{"compound": "CaF2-type NiSi2", "method": "PBEsol", "volume [Å³ per atom]": 13.0, "experimental value": "volume 13.17 Å³/atom (diffraction)"}